Calculated properties

| compound | symmetry | case | experiment | functional | remark | result |
|---|---|---|---|---|---|---|
| TiTa5Al2C4 (titanium tantalum aluminum carbide) | P3m1 | [11-20] axis strained uniaxially by -2.4% | - | PET-MAD-S 1.6 (machine-learned potential) | - | mean atomic volume 13.0 Å³ per atom |
| cobalt pentlandite (Co9S8) | - | under uniaxial strain of -3% in the [001] direction, other dimensions fixed | - | r2SCAN | - | average DOS within approximately ±0.4 eV of the Fermi level 0.387 states/eV per atom; E_strained − E_unstrained 11.02 meV atom⁻¹; axial stress under uniaxial loading (tensile positive) -8.879 GPa |
| BaAl2NbO6 (barium aluminum niobium oxide) | R32 | - | - | RPBE | doubtful: it includes the strain energy of another functional's geometry | formation energy -2.48 eV atom⁻¹ |
| MgZn3F8 | Immm | - | - | PBE | - | formation energy -2.61 eV atom⁻¹ |
| Mg2CdHg3O6 (magnesium cadmium mercury oxide) | R3 | - | - | PBE+D4 | - | calculated E_gap 0.00 eV |
| trigonal potassium hexafluorogermanate | - | - | - | PBEsol | - | calculated E_gap 6.02 eV |
| TaNbO5 | Pm | -2.25% uniaxial strain along [100] | - | PBE | - | E_strained − E_unstrained 5.317 meV atom⁻¹; axial stress under uniaxial loading (tensile positive) -5.167 GPa |
| Sn3Si4Ge7 | R3m | R3m ordering, 29% unlike pairs | - | GFN1-xTB (tight binding) | without LO-TO splitting | ω_max(Γ) 345 cm^-1 |
| hexagonal diamond Si | P63/mmc | - | Si (diamond, Fd-3m): bulk modulus 98.8 GPa | PBE | - | bulk modulus 88 GPa |
| HfZrS4 (hafnium zirconium sulfide) | - | two-dimensional (2D) nanosheet, strained +3% along both in-plane axes | - | LAK | - | electron affinity χ 5.01 eV |
| rock-salt tin monophosphide | Fm-3m | - | - | PBEsol | without LO-TO splitting | ω_max(Γ) 136 cm^-1 |
| rubidium hydride | Fm-3m | lattice fixed to that of CsH | - | PBEsol | without LO-TO splitting | ω_max(Γ) 298 cm^-1 |
| Y3In2Al3N8 | Cm | -2.4% biaxial strain in the (001) plane, other dimensions held | - | PW91 | - | average electron effective mass 0.40 m0 |
| aluminum tantalate | Cmc2_1 | under 10 GPa pressure | AlTaO4 (C2/m) at ambient pressure: volume 11.73 Å³/atom (diffraction) | SevenNet-0 (machine-learned potential) | - | mean atomic volume 11.3 Å³ per atom |
| AgCuS2 (silver copper sulfide) | P2_1/c | (001) plane strained biaxially by +2.4% | - | PBE+D3 | - | average DOS within approximately ±0.2 eV of the Fermi level 0.398 states/eV per atom |
| MoCrC2Te2 | P2/m | - | - | PBE | - | average DOS within approximately ±0.2 eV of the Fermi level 0.444 states/eV per atom |
| CaH2O2 | - | two-dimensional (2D) nanosheet | - | LDA | - | calculated E_gap 4.22 eV |
| Cd4SeTe3 | P-4m2 | - | - | MACE-MPA-0 (machine-learned potential) | - | polycrystalline shear modulus in the Voigt-Reuss-Hill approximation 12.02 GPa; isotropic Young's modulus in the Voigt–Reuss–Hill (VRH) scheme 32.30 GPa; second-order elastic constant C11 54.60 GPa; second-order elastic constant C12 18.14 GPa; second-order elastic constant C13 29.80 GPa; second-order elastic constant C33 44.53 GPa |
| CdGe2I6 | P-3m1 | +1.5% [11-20]/[1-100] shear strain | - | rev-vdW-DF2 | - | average nearest-neighbor distance 3.010 Å; minimum first-shell distance around Cd 2.998 Å; longest Cd bond length in the first coordination shell 3.018 Å |
| rock-salt TiN | Fm-3m | - | C44 163 GPa (cubic) | PBE | - | second-order elastic constant C44 165.4 GPa |
| calcium fluoride | Fm-3m | (001) plane strained biaxially by +2% | unstrained CaF2 (Fm-3m): smallest direct gap 12.1 eV (far-UV reflectance) | PBE | - | calculated minimum direct band gap 7.065 eV |
| Pb2SiN2Cl2 | C2/m | - | - | optB86b-vdW | - | calculated E_gap 2.15 eV |
| SrCd2As2 | P-3m1 | +2% uniaxial strain along [1-100] | - | r2SCANh | - | calculated minimum direct band gap 1.142 eV |
| 2H-tungsten diselenide | - | +3% [1-100]/[0001] shear strain | unstrained WSe2 (P63/mmc): static permittivity 16 (in the basal plane) | PBE+D3(BJ) | - | total (electronic + ionic) dielectric constant 13.3 |
| Cr2GeO4F2 | Pnma | - | - | CHGNet 0.3.0 (machine-learned potential) | not the ground state; without LO-TO splitting | ω_max(Γ) 722 cm^-1 |
| KNa4CrO4 (potassium sodium chromium oxide) | Pmn2_1 | - | - | PBE+U | - | mean atomic volume 15.4 Å³ per atom |
| Sc2In3GaN6 (scandium indium gallium nitride) | Cm | (001) plane strained biaxially by +2.4% | - | LDA | - | average electron effective mass 0.17 m0 |
| In2SbAs | I-42d | - | InAs0.50Sb0.50 (alloy, zinc blende, F-43m): band gap 0.11 eV (film, 5 K, magneto-infrared transmission) | PBEsol | - | calculated E_gap 0.00 eV |
| Mg3Pb3Zn2S8 (magnesium lead zinc sulfide) | C2/m | - | - | MACE-MPA-0+D3(BJ) (machine-learned potential) | - | lowest ω_opt(Γ) (< 0 if imaginary) -32.27 cm^-1 |
| L12 NbRh3 | - | - | - | RPBE | - | average DOS within approximately ±0.2 eV of the Fermi level 0.625 states/eV per atom; ⟨vF⟩ 4.911 10⁵ m/s |
| HfNb2CN2 | C2/m | - | - | PBEsol | - | formation energy -1.29 eV atom⁻¹ |
| Th-Pt-Pb compound ThPtPb | P-62m | - | - | PET-OMat-S (machine-learned potential) | - | second-order elastic constant C44 34.68 GPa; ν_VRH 0.349; aggregate compressional wave velocity VP 3.311 km/s; transverse wave speed cT in a polycrystalline solid 1.596 km/s; θD^el 183.0 K |